Experiment gives BaO (Fm-3m) a highest zone-centre phonon of 146 cm⁻¹ (infrared TO mode). We ran rigid-ion Morse (force field) on NiAs-type BaO in P63/mmc (remark: without LO-TO splitting) and found that its top zone-centre optical mode is 464 cm^-1.
When trigonal MgZnSe2 in No. 156 (-2% uniaxial strain along [0001]) is calculated with PBEsol on HSE06 bands + spin-orbit coupling, the isotropically averaged electron mobility μe at 300 K is 420.1 cm² V⁻¹ s⁻¹, the electron mobility parallel to the applied stress at 300 K is 363.5 cm² V⁻¹ s⁻¹, the average μe perpendicular to the stress direction at T = 300 K is 448.4 cm² V⁻¹ s⁻¹, the one-third of the trace of the hole mobility tensor at 300 K is 33.96 cm² V⁻¹ s⁻¹, the μp (∥ stress, 300 K) is 50.58 cm² V⁻¹ s⁻¹ and the mean transverse hole mobility μh (⊥ loading axis, T = 300 K) is 25.65 cm² V⁻¹ s⁻¹.
When rhombohedral MoS2 is calculated with LDA, the calculated band gap Eg is 0.68 eV.
We ran SevenNet-l3i5 (machine-learned potential) on Mg2HgZn3Te6 in P3m1 and found that its V/N is 32.4 Å³ per atom.
We ran HSEsol on tetragonal CaNi2P2 in No. 139 and found that its V/N is 13.6 Å³ per atom.
We ran HSE06 on orthorhombic MgInSc2Ni in No. 63 and found that its calculated band gap Eg is 0.00 eV.
When LaNbO4 (monoclinic fergusonite, C2/c) is measured, the band gap is 4.35 eV (powder, UV-vis diffuse reflectance). We ran PBEsol0 on LaNbO4 in P21/c and found that its calculated minimum vertical band gap is 4.266 eV.
We ran PBEsol on Cd2Zn3Se5 in R3m and found that its calculated minimum vertical band gap is 0.659 eV.
We ran r2SCAN+D4 on tetragonal SrCu2O2 in No. 141 (-2% uniaxial strain along [001]) and found that its static dielectric constant ε0 is 14.9.
When tetragonal LaMn2GeSi in No. 107 is calculated with SevenNet-0 (machine-learned potential) (remark: without LO-TO splitting), the top zone-centre optical mode is 342 cm^-1.
When Y3CuS6 in P-1 is calculated with r2SCAN, the theoretical density is 3.908 g cm⁻³, the average nearest-neighbor distance is 2.496 angstrom, the a is 4.135 angstrom, the cell length b is 6.621 angstrom, the c is 8.355 angstrom and the mean first-shell distance ⟨R⟩ for the S site is 2.586 angstrom.
Experiment gives RbSrCO3F (P-6m2) a volume of 16.65 Å³/atom (293 K, diffraction). When hexagonal RbSrCO3F in No. 187 is calculated with vdW-DF3-opt2, the V/N is 16.5 Å³ per atom.